Simulation summary

Measurements on CdS (P63mc) find an electronic permittivity of 5.26. DFT (r2SCAN) gives wurtzite CdS (P63mc) an electronic permittivity by r2SCAN of 5.40.
In the lab, KPO3 (Pnma) shows a volume of 17.11 Å³/atom (diffraction). DFT (r2SCAN) gives KPO3 (Pnma) a volume of 16 Å³/atom.
Experimentally, Mg3TeO6 (R-3) has a density of 4.47 g/cm³ (rhombohedral Mg3TeO6 type, X-ray density). r2SCAN+rVV10 gives Mg3TeO6 (R-3) a density of 4.53 g/cm³ and a cohesive energy of 4.90 eV/atom.
DFT (r2SCAN) gives the (102) surface plane of TmWC2 (Pnma) a work function of 3.5 eV.
r2SCAN+rVV10 predicts that the (111) surface of B2 ScZn (Pm-3m) has a surface energy of 1.8 J/m2.
r2SCANh predicts that Sr16Ge15NbO48 (Fm-3m) has an energy of formation of -2.5 eV/atom.
DFT (r2SCAN) predicts that Mg2SnGeN4 (Pc) has a volume of 13 Å³/atom.
DFT (r2SCAN) predicts that ScZrSb (P4/nmm) (ISPIN = 1) has an energy of formation of -0.8 eV/atom.
DFT (r2SCAN) predicts that the (331) surface plane of luzonite Ga3AlAs4 (remark: may be polar) has a surface energy of 1.0 J/m2.
r2SCAN+rVV10 predicts that Bi2MgSnO6 (P21/c) has a volume of 13 Å³/atom.
r2SCAN+rVV10 predicts that the (331) surface plane of Y2Zr2O7 (Fd-3m) has a surface energy of 1.4 J/m2.
DFT (r2SCAN) gives the (0001) surface of LiBa2Cu (P63/mmc) an adsorption energy of whole N2 in r2SCAN of -1.24 eV.
r2SCAN+rVV10 predicts that LaTa2Ge2 (I4/mmm) has a bulk modulus of 130 GPa.
DFT (r2SCAN) predicts that the (112) surface plane of Sc4Ni3Rh (Pmmm) (ISPIN = 1) has a surface energy of 1.5 J/m2.
RPBE predicts that the (010) surface of TiAlSi (Cmcm) (remark: on (010), next to Si and Ti) has a barrier to splitting adsorbed N2 in RPBE of 1.82 eV, a barrier to splitting gaseous N2 in RPBE of 1.47 eV and a transition-state energy for splitting N2 in RPBE of 1.474 eV.
DFT (PBEsol) predicts that a dilute Cr impurity in Ti2GeSi3 (Pmmn) has a heat of solution of Cr of 0.44 eV, a heat of solution of Cr at saturation of 1.44 eV and a change of volume by one atom of Cr of -4.0 Å³.